DFT results

According to r2SCAN, rock-salt TiC in Fm-3m (remark: without LO-TO splitting) has a maximum zone-center phonon frequency (no LO-TO splitting) of 510 1/cm.
According to PBE, ordered Mg$_{0.2}$Zn$_{0.8}$S in R3m ((0001)-plane biaxial strain: +3%) (remark: without LO-TO splitting) has a maximum zone-center phonon frequency (no LO-TO splitting) of 366 1/cm.
At the Tersoff (force field) level, ordered Ge$_{0.375}$Si$_{0.625}$ in Cm (+1.5% [100] uniaxial strain, lateral dimensions fixed) (remark: without LO-TO splitting) shows a maximum zone-center phonon frequency (no LO-TO splitting) of 504 1/cm.
According to SevenNet-0 (machine-learned potential), ordered AlP$_{0.25}$As$_{0.75}$ in P3m1 (remark: without LO-TO splitting) has a maximum zone-center phonon frequency (no LO-TO splitting) of 398 1/cm.
At the PBE level, wurtzite cadmium(II) telluride (remark: without LO-TO splitting) shows a maximum zone-center phonon frequency (no LO-TO splitting) of 136 1/cm. In experiments on CdTe (F-43m), the highest zone-centre phonon is 141 cm⁻¹ (Raman scattering).
At the PBEsol level, NbGa$_{2}$ in P6/mmm (remark: without LO-TO splitting) shows a maximum zone-center phonon frequency (no LO-TO splitting) of 217 1/cm.
According to PET-MAD-S 1.6 (machine-learned potential), TeSe$_{2}$ in P4$_{3}$2$_{1}$2 (remark: without LO-TO splitting) has a maximum zone-center phonon frequency (no LO-TO splitting) of 208 1/cm.
According to PBE, tetragonal silicon(IV) sulfide (remark: without LO-TO splitting) has a maximum zone-center phonon frequency (no LO-TO splitting) of 526 1/cm. In experiments on SiS2 (bulk chain structure of edge-sharing tetrahedra, Ibam), the highest zone-centre phonon is 630 cm⁻¹ (Raman).
At the PBE+D3(BJ) level, CdPbS$_{2}$ in P3m1 (at the lattice parameters of CdHgS$_{2}$) (remark: without LO-TO splitting) shows a maximum zone-center phonon frequency (no LO-TO splitting) of 329 1/cm.
According to LDA, Ge5Si3 in P3m1 (+0.5% biaxial strain in the (0001) plane) (remark: without LO-TO splitting) has a maximum zone-center phonon frequency (no LO-TO splitting) of 407 1/cm.
At the LDA level, ordered GaTe$_{0.5}$Se$_{0.5}$ in R3m (remark: without LO-TO splitting) shows a maximum zone-center phonon frequency (no LO-TO splitting) of 295 1/cm.
According to PET-OMat-S (machine-learned potential), ordered Zr$_{0.25}$Ti$_{0.75}$Si$_{0.75}$Ge$_{0.25}$ in Pm (remark: without LO-TO splitting) has a maximum zone-center phonon frequency (no LO-TO splitting) of 422 1/cm.
At the MEAM (force field) level, Fe$_{6}$CoNi$_{5}$ in P4/mmm (remark: without LO-TO splitting) shows a maximum zone-center phonon frequency (no LO-TO splitting) of 270 1/cm.
At the rev-vdW-DF2 level, HfTiS4 in P-3m1 (-1% biaxial strain in the (0001) plane) (remark: without LO-TO splitting) shows a maximum zone-center phonon frequency (no LO-TO splitting) of 359 1/cm.
At the PET-OMAD-S (machine-learned potential) level, Cs$_{4}$Sb$_{3}$Br$_{3}$ in Cm (remark: without LO-TO splitting) shows a maximum zone-center phonon frequency (no LO-TO splitting) of 218 1/cm.
According to LDA, hexagonal molybdenum monophosphide ((0001)-plane biaxial strain: -1.5%) (remark: without LO-TO splitting) has a maximum zone-center phonon frequency (no LO-TO splitting) of 434 1/cm. In experiments on unstrained MoP (P-6m2), the highest zone-centre phonon is 409 cm⁻¹ (single crystal, Raman at room temperature).
According to SevenNet-0 (machine-learned potential), BaSnRu$_{2}$O$_{6}$ in Imm2 (remark: without LO-TO splitting) has a maximum zone-center phonon frequency (no LO-TO splitting) of 596 1/cm.
According to PBEsol, Zn2SSe in P-4m2 (-1% uniaxial strain along [100]) (remark: without LO-TO splitting) has a maximum zone-center phonon frequency (no LO-TO splitting) of 289 1/cm.
At the PET-OMat-S (machine-learned potential) level, titanium(III) nitride (TiN) ((001)-plane biaxial strain: +0.75%) (remark: without LO-TO splitting) shows a maximum zone-center phonon frequency (no LO-TO splitting) of 496 1/cm.
According to PET-OMat-S (machine-learned potential), rubidium hexaiodotellurate(IV) (Rb$_{2}$TeI$_{6}$) in Fm$\bar{3}$m (remark: without LO-TO splitting) has a maximum zone-center phonon frequency (no LO-TO splitting) of 154 1/cm.
At the LDA level, Co$_{2}$NiGe$_{6}$ in P$\bar{3}$m1 (remark: without LO-TO splitting) shows a maximum zone-center phonon frequency (no LO-TO splitting) of 269 1/cm.
According to MACE-MPA-0 (machine-learned potential), Mg$_{4}$ZrSnO$_{8}$ in F$\bar{4}$3m (remark: without LO-TO splitting) has a maximum zone-center phonon frequency (no LO-TO splitting) of 716 1/cm.
At the MACE-MPA-0 (machine-learned potential) level, Pb$_{2}$BiTaO$_{6}$ in I4/m (remark: without LO-TO splitting) shows a maximum zone-center phonon frequency (no LO-TO splitting) of 731 1/cm.
According to PET-OMAD-S (machine-learned potential), HfZrO4 in P-4m2 (-1.5% uniaxial strain along [001]) (remark: without LO-TO splitting) has a maximum zone-center phonon frequency (no LO-TO splitting) of 654 1/cm.
At the MACE-MPA-0 (machine-learned potential) level, InAlO$_{3}$ in R$\bar{3}$c (remark: without LO-TO splitting) shows a maximum zone-center phonon frequency (no LO-TO splitting) of 667 1/cm.
According to PET-MAD-S 1.6 (machine-learned potential), R8 elemental silicon ((0001)-plane biaxial strain: -2%) (remark: without LO-TO splitting) has a maximum zone-center phonon frequency (no LO-TO splitting) of 505 1/cm. Measurements on unstrained Si (Fd-3m) find a highest zone-centre phonon of 520 cm⁻¹ (Raman scattering).
At the PET-MAD-S 1.6 (machine-learned potential) level, ZnS in F-43m (on the lattice of ZnSe) (remark: without LO-TO splitting) shows a maximum zone-center phonon frequency (no LO-TO splitting) of 212 1/cm. When unstrained ZnS (F-43m) is measured, the highest zone-centre phonon is 277.5 cm⁻¹ (16 K, Raman scattering).
At the r2SCAN level, beta-lithium aluminide in Fd$\bar{3}$m ((111)-plane biaxial strain: +1%) (remark: without LO-TO splitting) shows a maximum zone-center phonon frequency (no LO-TO splitting) of 367 1/cm.
At the LDA level, AlB$_{2}$N$_{2}$P in Cm (remark: without LO-TO splitting) shows a maximum zone-center phonon frequency (no LO-TO splitting) of 1253 1/cm.
At the PBE level, BaTiO3 in Amm2 (-3% biaxial strain in the (010) plane) (remark: without LO-TO splitting) shows a maximum zone-center phonon frequency (no LO-TO splitting) of 528 1/cm. Measurements on unstrained BaTiO3 (Amm2) find a highest zone-centre phonon of 532 cm⁻¹ (Raman scattering).
At the PBE level, LiPdGa$_{2}$ in Fm$\bar{3}$m (remark: without LO-TO splitting) shows a maximum zone-center phonon frequency (no LO-TO splitting) of 340 1/cm.
According to PET-OMAD-S (machine-learned potential), In$_{7}$N$_{5}$As$_{2}$ in R3m (remark: without LO-TO splitting) has a maximum zone-center phonon frequency (no LO-TO splitting) of 552 1/cm.